{"formula": "In5P4As", "sg": "R-3m", "xc": "TM", "remark": "doubtful: it includes the strain energy of another functional's geometry", "ΔHf [eV atom⁻¹]": -0.05}
{"formula": "Cd₂Zn₂Se₃Te", "sg": "C2, #5", "xc": "hybrid DFT (HSE06)", "calculated minimum direct energy gap [eV]": 1.715}
{"formula": "Pb₄CdS₂Se₃", "sg": "R3̄m, #166", "xc": "PET-OMat-S (machine-learned potential)", "remark": "without LO-TO splitting", "highest phonon wavenumber at q = 0 (without LO–TO splitting) [1/cm]": 220}
{"formula": "HgZnSeTe", "sg": "Pmn2₁, #31", "xc": "MS-B86bl", "remark": "doubtful: it includes the strain energy of another functional's geometry", "ΔHf [eV atom⁻¹]": -0.35}
{"formula": "CBrN", "sg": "Pmmn, #59", "case": "P = 1.5 GPa", "xc": "PET-OMat-S+D3(BJ) (machine-learned potential)", "lowest q = 0 optical phonon frequency ν_opt (minus sign if imaginary) [1/cm]": 62.48}
{"formula": "ScAuS₂", "sg": "R3̄m, #166", "xc": "hybrid DFT (HSE06)", "electron effective mass m* [m_0]": 0.62}
{"formula": "PbSi₆CGe₆", "sg": "Cm, #8", "xc": "PET-OMAD-S (machine-learned potential)", "atomic volume [A^3/atom]": 20.2}
{"formula": "SrMnHgGa2", "sg": "P4/mmm", "xc": "SevenNet-0 (machine-learned potential)", "atomic volume [A^3/atom]": 23.0}
{"formula": "Ca₃Sc₂O₆", "sg": "I4/mmm, #139", "xc": "vdW-DF3-opt1", "remark": "without LO-TO splitting", "highest phonon wavenumber at q = 0 (without LO–TO splitting) [1/cm]": 716}
{"formula": "GeO₂", "sg": "P2₁/c, #14", "xc": "DSH", "calculated minimum direct energy gap [eV]": 8.215, "expt.": "GeO2 (rutile, P42/mnm): band gap 4.68 eV (10 K, optical absorption)"}
{"formula": "Zr₄MoCN₄", "sg": "Imm2, #44", "xc": "MACE-MPA-0 (machine-learned potential)", "atomic volume [A^3/atom]": 12.0}
{"formula": "C7H5F2NO", "sg": "P21", "case": "at 4 GPa", "xc": "DD-r2SCANH", "calculated E_gap [eV]": 5.82}
{"formula": "TaV2MoO6", "sg": "R3", "case": "-1.6% biaxial strain in the (0001) plane", "xc": "DFT (r2SCAN)", "remark": "doubtful", "mean density of states in a window of roughly ±0.2 eV centred on EF [states/eV per atom]": 0.408, "electron spin polarization in an energy window around EF [%]": 99.90, "largest local magnetic moment (spin contribution) [μB]": 1.888, "E(ε) − E(0) [meV per atom]": -12.61, "mean biaxial stress (tension positive) [GPa]": -2.918}
{"formula": "LiCrSe₂", "sg": "R3̄m, #166", "xc": "OFR2", "ΔHf [eV atom⁻¹]": -0.95}
{"formula": "KGaSe₂", "sg": "I4̄2d, #122", "xc": "vdW-DF3-opt1", "calculated minimum direct energy gap [eV]": 1.596}
{"formula": "Li8Ga", "sg": "I4/mmm", "xc": "DFT (PBEsol)", "remark": "doubtful", "average nearest-neighbour interatomic distance [Å]": 2.854, "mean distance between the gallium site and the 12 closest atoms [Å]": 2.868}